Computed values

antifluorite lithium telluride (Fm-3m), at 1.5 GPa
functional: GW (G0W0 from PBE)
theoretical smallest direct gap: 4.756 eV

rhombohedral BiRuO3 (R3c)
functional: GGA-PBE
density of states within about 0.2 eV of the Fermi level: 0.652 states/eV per atom

tetragonal zirconium titanate (ZrTiO4) (I-4m2)
functional: HSEsol
theoretical band gap: 3.72 eV
experiment: ZrTiO4 (alloy, Pbcn): band gap 3.65 eV (diffuse reflectance at room temperature)

rock-salt GaN (Fm-3m), -4.5% biaxial strain in the (001) plane, other dimensions held
functional: SevenNet-0+D3(BJ) (machine-learned potential)
remark: without LO-TO splitting
highest zone-center phonon frequency: 418 cm-1
experiment: unstrained GaN (F-43m): highest zone-centre phonon 552 cm⁻¹

cubic calcium fluoride (CaF2) (Fm-3m), -1% uniaxial deformation along [001]
functional: PBE+D3(BJ)
remark: without LO-TO splitting
highest zone-center phonon frequency: 329 cm-1
experiment: unstrained CaF2 (fluorite, Fm-3m): highest zone-centre phonon 323 cm⁻¹ (single crystal, 300 K, Raman spectroscopy)

orthorhombic FeCoB2 (Pmn2_1)
functional: GGA-PBEsol
volume: 7.6 Å³/atom

trigonal GaAlSb2 (P3m1)
functional: GW (G0W0 from PBE)
theoretical smallest direct gap: 0.933 eV

monoclinic WMoS3Se (Cm), (100) in-plane biaxial strain of -0.75%
functional: r2SCAN+D3(BJ)
lattice constant a: 12.72 Å
lattice constant b: 3.179 Å
lattice constant c: 5.505 Å
density: 6.855 g/cm³
mean distance to the nearest neighbour: 2.416 Å
shortest distance from W to its first shell of neighbours: 2.392 Å

tetragonal BaCuSnS4 (I4mm)
functional: SevenNet-l3i5 (machine-learned potential)
lowest optical phonon at the zone centre (negative if imaginary): -57.45 cm⁻¹

tetragonal Cu3Al (P4/mmm), -3% uniaxial deformation along [001]
functional: EAM (force field)
volume: 11.9 Å³/atom

Bi7AsSe4 (P3m1)
functional: SevenNet-0 (machine-learned potential)
remark: doubtful: it includes the strain energy of another functional's geometry
formation energy: -0.15 eV/atom

Bi2S3 (R-3m)
functional: PBE+D3(BJ)
mean electron effective mass: 0.20 m_e
experiment: Bi2S3 (Pnma): electron mass 0.76 m_e (polycrystal, 3.4e+19 carriers per cm³, 295 K)